Computed values

## CdY₆Si₂S₁₄ (#143)
DFT (r2SCAN) results
E_f: -1.83 eV atom⁻¹

## PbIrCsH₆ (#156)
DFT (r2SCAN) results
E_f: -0.21 eV atom⁻¹

## Li₂SeO₄·H₂O (#4)
DFT (r2SCAN) results
E_f: -1.41 eV atom⁻¹
measured: formation enthalpy -1419 kJ/mol for Li2H2SeO5 (298.15 K, National Bureau of Standards evaluation of thermochemical measurements)

## PtMg₂Si₂ (#127)
DFT (r2SCAN) results
E_f: -0.51 eV atom⁻¹

## NaLi2YAs2 (P-3m1)
DFT (r2SCAN) results
E_f: -1.09 eV atom⁻¹

## C13H8N3O7Re (P-1)
r²SCAN+rVV10 results
E_f: -0.47 eV atom⁻¹

## Cr₂BaNaF₉ (#14)
r²SCAN+U results
E_f: -3.37 eV atom⁻¹

## Al₂Fe₉V (#123)
DFT (r2SCAN) results
E_f: -0.10 eV atom⁻¹

## CrFe₂Ge (#216)
DFT (r2SCAN) results
E_f: 0.02 eV atom⁻¹

## V₃Ti (#63)
DFT (r2SCAN) results
E_f: 0.03 eV atom⁻¹

## Ga₂InRhSc₃Ge₂ (#38)
DFT (r2SCAN) results
E_f: -0.79 eV atom⁻¹

## NbHf₅N₆ (#12)
DFT (r2SCAN) results
E_f: -1.78 eV atom⁻¹